Q: What does HSE06 give for the (101) surface of CaSc2In3 in P4/mmm (13.6 Å film)?
A: The work function is 3.5 eV.

Q: What does EAM (force field) give for the NiCu₂Al (112̄0) surface in R3m (t_film = 5.2 Å)?
A: The surface energy is 1.6 J/m2.

Q: What does PBEsol+DMFT give for CoPtCu in P4mm?
A: The largest lasting moment of a d shell in the paramagnet is 1.472 μB, the largest instantaneous moment of a d shell is 1.824 μB and the mass enhancement of the quasiparticles is 3.489.

Q: What does AM05 give for the point defect Lu_Sc (next to 8 Sc and 4 Zr) in MgSc₄Zr in P4/mmm (substituted fraction x = 1/16) (remark: doubtful: it includes the strain energy of another functional's geometry)?
A: The substitution energy is 0.1 eV.

Task: estimate the r2SCAN+D3(BJ) result for the point defect Bi_Hf (next to 6 Se) in Hf₂SnSe₄Te₂ in P3m1 (substituted fraction x = 1/8).
Answer: density of states within about 0.4 eV of the Fermi level 0.260 states/eV per atom

Task: estimate the r2SCAN result for the point defect Sn_Zn (6-fold site) in Zr₃Zn₃N in Fd3̄m (substituted fraction x = 1/12).
Answer: density of states within about 0.4 eV of the Fermi level 0.581 states/eV per atom

Q: What does PBEsol give for Zn₂GeTe₄ in I4̄2m?
A: The calculated band gap is 0.4 eV.

Task: estimate the HSE06 result for the point defect Gaᵢ× in Mg₁₄CrGa in P6̄m2 (supercell size: 32 atoms).
Answer: density of states within about 0.4 eV of the Fermi level 0.315 states/eV per atom and spin polarisation near the Fermi level -5.10 %

Q: What does r2SCAN+SOC give for Ba₂YAg₃Bi₄ in P4̄m2?
A: The density of states within about 0.4 eV of the Fermi level is 0.400 states/eV per atom.

Q: What does rVV10 give for Sb substituting for Ta (site 3 of 4) in Ta4MoSe10 in Cm (1 in 12)?
A: The substitution energy is 3.3 eV.

Q: What does PET-OMat-S (machine-learned potential) give for FeCo₄Ni₄ in I4/mmm?
A: The shear modulus (Hill average) is 86.36 GPa, the Young's modulus (Hill average) is 223.7 GPa, the elastic constant C11 is 332.7 GPa, the elastic constant C12 is 64.69 GPa, the elastic constant C13 is 150.9 GPa and the elastic constant C33 is 237.9 GPa.

Q: What does PBEsol+DMFT give for Co₂TiO₄ in Imma (remark: not the ground state)?
A: The largest lasting moment of a d shell in the paramagnet is 2.860 μB and the largest instantaneous moment of a d shell is 2.887 μB.

Q: What does HISS give for Hf₄Zr₂GaSb₂ in Amm2?
A: The calculated band gap is 0.0 eV.

Q: What does HISS+SOC give for the wolframite-type GaTaO₄ (010) surface (t_film = 11.2 Å)?
A: The calculated band gap is 5.7 eV.
Experiment gives bulk GaTaO4 (P2/c) a band gap of 4.61 eV (powder, diffuse reflectance).

Q: What does PET-MAD-S 1.6 (machine-learned potential) give for CsMgInAs₂ in C2/m?
A: The shear modulus (Hill average) is 8.68 GPa, the Young's modulus (Hill average) is 23.19 GPa, the Poisson's ratio (Hill average) is 0.336, the longitudinal speed of sound in a polycrystal is 2.846 km/s, the transverse speed of sound in a polycrystal is 1.415 km/s and the elastic Debye temperature is 148.4 K.

Task: estimate the r2SCAN result for the Ti₃Cu₄Al₂ (112̄0) surface in P3̄m1 (t_film = 6.4 Å).
Answer: net magnetic moment 0.3 μB/atom

Task: estimate the PBEsol result for Pb substituting for In (site 2 of 7) in In7P6As in R3m (1 in 21).
Answer: calculated gap between filled and empty levels 0.000 eV

Q: What does HSE06 give for the point defect Fe_Mn× (14-fold site) in YMn₈Fe₄ in I4/mmm (supercell size: 26 atoms)?
A: The density of states within about 0.4 eV of the Fermi level is 0.480 states/eV per atom, the spin polarisation near the Fermi level is -45.78 %, the net spin moment of the cell is 81.05 μB and the largest spin moment on one atom is 4.061 μB.

Task: estimate the vdW-DF2 result for a neutral Co-on-Fe antisite (next to 4 Fe, 4 Mn and 4 Ni) in MnFe4CoNi2 in P2/m (32-atom cell, from the pure elements) (remark: doubtful: it includes the strain energy of another functional's geometry).
Answer: formation energy 0.0 eV

Q: What does r2SCAN+SOC give for PtAg₃ in R3̄m?
A: The calculated band gap is 0.0 eV.

Task: estimate the r2SCAN result for a neutral Li interstitial in LiLa2FeO6 in R-3 (40-atom cell) (remark: not the ground state).
Answer: largest shift of a host atom 0.519 Å

Q: What does PBEsol+D3(BJ) give for the point defect V_Sb× (site 2 of 3) in Al₄AsSb₃ in P3m1 (supercell size: 72 atoms) (remark: doubtful: the moment doesn't fit the electron count, so bands are partly filled on this k-mesh)?
A: The net spin moment of the cell is 0.624 μB and the largest spin moment on one atom is 0.098 μB.

Task: estimate the r2SCAN+SOC result for a neutral S vacancy (site 6 of 6) in a sheet of TaSn3S6Se2 (36-atom cell).
Answer: density of states within about 0.4 eV of the Fermi level 0.227 states/eV per atom

Task: estimate the BLYP result for the point defect V_P× in La₈As₃P₃N in R3̄m (pure-element reservoirs, 30-atom supercell) (remark: doubtful: it includes the strain energy of another functional's geometry).
Answer: formation energy 3.5 eV

Q: What does r2SCAN give for the point defect Nᵢ× in Zr₂Ta₄C₅Si in Pm (supercell size: 24 atoms)?
A: The density of states within about 0.4 eV of the Fermi level is 0.302 states/eV per atom.

Task: estimate the r2SCAN result for Cr₂CuAgSbS₆ in C2.
Answer: volume 22 Å³/atom

Q: What does r2SCAN give for RuPdSb in F4̄3m?
A: The lattice constant a is 6.055 Å, the density is 9.852 g/cm³, the mean distance to the nearest neighbour is 2.622 Å and the mean distance from Sb to its 8 nearest neighbours is 2.622 Å.

Q: What does PBEsol give for the (11-20) surface of TaV3Ga2C2 in P3m1 (7.4 Å film)?
A: The work function is 3.8 eV.

Q: What does r2SCAN+SOC give for the (100) surface of Hf3P in I-4 (10.6 Å film)?
A: The work function is 3.5 eV.

Task: estimate the r2SCAN-L result for the Sc₃Pd₂Zn (110) surface in P4/mmm (t_film = 9.3 Å) (remark: doubtful: it includes the strain energy of another functional's geometry).
Answer: surface energy 1.3 J/m2

Task: estimate the r2SCAN+D3(BJ)-ATM result for the Zr₃Zn₄In₂ (110) surface in C2/m (t_film = 7.9 Å).
Answer: work function 4.3 eV

Task: estimate the LDA result for the point defect Hg_Zn in wurtzite-kesterite Ag₂ZnSiS₄ (substituted fraction x = 1/4) (remark: doubtful: it includes the strain energy of another functional's geometry).
Answer: substitution energy 1.3 eV